AlSc$_2$N$_3$ (I4/mmm), +1.2% (110) biaxial strain by WC → computed band gap 0.26 eV
AlIn$_4$P$_5$ (Cm), uniaxial [010] strain of -0.75% by DFT-PBEsol → hole mass (harmonic mean over directions) 0.176 m_e, energy relative to the unstrained cell 0.414 meV/atom, uniaxial stress, positive in tension -0.711 GPa
GaInSSe, nanosheet, +4.8% in-plane uniaxial strain perpendicular to the shortest lattice vector by MACE-MPA-0 (machine-learned potential) → energy relative to the unstrained cell 11.73 meV/atom, uniaxial stress, positive in tension 2.348 N/m
LuKS$_2$ (R-3m) by DFT-r2SCAN → computed band gap 2.70 eV; vs expt.: optical gap 4.03 eV (at room temperature, by photoluminescence excitation, on Eu-doped single-crystalline platelets)
SnGeSi$_2$O$_8$ (Cmmm), under 5 GPa pressure by DFT-PBEsol → volume 9.1 Å³/atom
CdZn3O4 (Pm), +3% biaxial strain in the (001) plane, other dimensions held by PET-MAD-S 1.6 (machine-learned potential) → energy relative to the unstrained cell 19.56 meV/atom, mean in-plane stress, positive in tension 7.712 GPa
InScN$_2$ (P4/mmm) by MACE-MPA-0 (machine-learned potential) → bulk modulus 181 GPa
HfNiO$_3$ (R3c), lattice fixed to that of NiTiO$_3$ by mBJ → largest spin moment on one atom 1.717 μB
ZnCuO$_2$ (R-3m), under 12 GPa pressure by r²SCAN+rVV10 → computed band gap 0.00 eV
WZrC (Fmmm) by DFT (LDA) (remark: doubtful: it includes the strain energy of another functional's geometry) → energy relative to the Ima2 order -17.48 meV/atom
MoCrN$_2$ (Pmm2) by vdW-DF-cx → volume 9.0 Å³/atom
Zn$_3$P$_2$O$_8$ (C2/c), uniaxial [001] strain of +2.4% by DFT-PBE → volume 13.9 Å³/atom; vs expt.: unstrained Zn3P2O8 (C2/c): volume 12.80 Å³/atom (diffraction)
InAl$_3$Sb$_2$As$_2$ (Pmm2) by DFT-PBE → mean electron effective mass 0.08 m_e
LiNaC$_2$ (C2) by PET-OMAD-S (machine-learned potential) (remark: without LO-TO splitting) → highest zone-center phonon frequency 1874 cm-1
ZrNbN2 (P-6m2), +3.6% uniaxial strain along [11-20], other dimensions held by SCAN → density of states within about 0.2 eV of the Fermi level 0.433 states/eV per atom, mean Fermi velocity 4.091 10⁵ m/s
Mo$_3$WTe$_8$ (P-6m2) by rev-vdW-DF2 → density 8.136 g/cm³, mean distance to the nearest neighbour 2.733 Å, lattice constant a 3.534 Å, lattice constant c 28.16 Å, mean distance from the Te site to its 3 nearest neighbours 2.733 Å